cubic GeI4 (germanium tetraiodide) [P-43m, #215], keeping the SnI4 lattice
functional: LDA
lowest zone-centre optic mode frequency (negative when imaginary): 36.36 1/cm

monoclinic AlB7N8 [Cm, #8], (001) in-plane biaxial strain of +1%
functional: GFN1-xTB (tight binding)
theoretical lowest direct bandgap: 4.151 eV

rhombohedral KS2Y [R-3m, #166], (0001) in-plane biaxial strain of +3%
functional: r2SCAN
volume: 26.9 Å³/atom
experiment: unstrained KS2Y (R-3m): volume 25.54 Å³/atom (293 K, diffraction)

AlInN2 [R-3m], +2.25% uniaxial strain along [0001]
functional: LDA
average Poisson strain: -0.359 %

trigonal ReS3SeW [P3m1, #156]
functional: revPBE
magnetic moment per atom: 0.00 μ_B/atom

orthorhombic MoO8Ta2Ti [Imm2, #44]
functional: PBE
mass density: 7.492 g/cm^3
mean distance to the closest neighbouring atom: 2.008 Å
length of lattice vector a: 6.804 Å
unit cell dimension b: 6.847 Å
c-axis lattice parameter: 6.030 Å
average nearest-neighbor distance at the 6-coordinate Mo site: 2.090 Å

orthorhombic Al2As2InSb [Imm2, #44]
functional: PET-OMAD-S (machine-learned potential)
Hill shear modulus: 27.28 GPa
modulus of elasticity (Hill average): 70.43 GPa

1T-titanium disulfide [P-3m1, #164]
functional: LDA
density of electronic states g(E) within roughly 0.2 eV on either side of the Fermi level: 0.225 states/eV per atom
avg. Fermi velocity vF: 3.831 10⁵ m/s

tetragonal CaO6PbTiZr [P4mm, #99]
functional: MACE-MPA-0 (machine-learned potential)
ΔHf: -2.90 eV per atom

orthorhombic AlGaInSb3 [Imm2, #44]
functional: PBE
remark: doubtful: it includes the strain energy of another functional's geometry
relative energy ΔE vs. Cm (form 1): 1.24 meV per atom

orthorhombic ordered MoS1.5Te0.5 [Imm2, #44], +1.6% uniaxial deformation along [100]
functional: LDA
hole eff. mass (directional harmonic avg.): 1.735 m_e

B2 AuZn
functional: CHGNet 0.3.0 (machine-learned potential)
bulk modulus K: 102 GPa
experiment: bulk modulus 131.5 GPa (single crystal, from measured elastic constants)

monoclinic AlBN4Y2 [Cm, #8], external pressure of 7.5 GPa
functional: r2SCAN
length of lattice vector a: 10.82 Å
unit cell dimension b: 3.316 Å
c-axis lattice parameter: 6.143 Å
mass density: 4.563 g/cm^3
mean distance to the closest neighbouring atom: 1.766 Å
smallest first-neighbour distance of yttrium: 2.142 Å

tetragonal ordered Hf0.2Zr0.8O2 [I4/m, #87], +1.5% biaxial (100) strain at constant perpendicular cell length
functional: PBE
total energy per atom referenced to zero strain: 8.914 meV per atom
average in-plane stress (σxx + σyy)/2 (tensile > 0): 8.297 GPa

tetragonal ordered W0.5Mo0.5O3 [P4/nmm, #129], (001) in-plane biaxial strain of +1.5%
functional: PBEsol
length of lattice vector a: 5.382 Å
c-axis lattice parameter: 7.839 Å
mass density: 5.497 g/cm^3
mean distance to the closest neighbouring atom: 1.831 Å
smallest first-neighbour distance of oxygen: 1.740 Å
longest O bond length in the first coordination shell: 1.922 Å

monoclinic AlIn2N6Sc2Y [Cm, #8]
functional: PET-OMat-S (machine-learned potential)
volume: 14.9 Å³/atom

KCoMnO4 [Pmmn]
functional: PBE+U
volume: 13.0 Å³/atom

beta1-trinickel silicide, (111) in-plane biaxial strain of +3.6%
functional: PET-OMat-S (machine-learned potential)
lowest zone-centre optic mode frequency (negative when imaginary): 140.7 1/cm

spinel AgIn5S8, (001) in-plane biaxial strain of -1%
functional: SevenNet-0 (machine-learned potential)
volume: 23.7 Å³/atom

monoclinic InO6Sc3 [Cm, #8], (010) in-plane biaxial strain of +1.2%
functional: PBEsol
average electron effective mass: 0.58 m_e

titanium dioxide-II [Pbcn, #60], (100) in-plane biaxial strain of -1%
functional: PET-MAD-S 1.6 (machine-learned potential)
total energy per atom referenced to zero strain: 1.952 meV per atom
average in-plane stress (σxx + σyy)/2 (tensile > 0): -3.030 GPa

NaMgAs [P4/nmm], -1% uniaxial strain along [100]
functional: PBEsol
remark: without LO-TO splitting
highest optical phonon frequency at Γ: 313 1/cm

tetragonal SbSeTh [P4/nmm, #129]
functional: SevenNet-0 (machine-learned potential)
remark: without LO-TO splitting
highest optical phonon frequency at Γ: 135 1/cm

MnP-type IrSi [Pnma], +4.5% shear strain between [100] and [010]
functional: PBE
mean distance to the closest neighbouring atom: 2.406 Å
smallest first-neighbour distance of iridium: 2.406 Å
longest Ir bond length in the first coordination shell: 2.644 Å

SrCaTi2O6 [I-42m]
functional: PBEsol
volume: 11.4 Å³/atom

rhombohedral LaO6Sc3 [R3, #146], keeping the Sc3InO6 lattice
functional: HSE06
theoretical lowest direct bandgap: 6.110 eV

monoclinic silver carbonate, +1.2% shear, axes [100] and [010]
functional: PBE
remark: doubtful
hole eff. mass (directional harmonic avg.): 1.158 m_e

PtS [P42/mmc], +5.4% shear strain between [110] and [001]
functional: GFN1-xTB (tight binding)
remark: doubtful: it relaxed to a cell whose proportions differ from the given one's by over 8%
lowest zone-centre optic mode frequency (negative when imaginary): 75.48 1/cm

Ga4PAs2Sb [Pmm2]
functional: PET-OMAD-S (machine-learned potential)
volume: 23.3 Å³/atom

rock-salt tin telluride
functional: r2SCAN
volume: 32.3 Å³/atom
experiment: volume 31.55 Å³/atom (diffraction)

monoclinic Mo2S7SeW2 [Cm, #8], +1% uniaxial deformation along [001]
functional: PBE+D3(BJ)
volume: 17.8 Å³/atom

tetragonal Ag2CaO2 [I41/amd, #141]
functional: MACE-MPA-0 (machine-learned potential)
lowest zone-centre optic mode frequency (negative when imaginary): -122.7 1/cm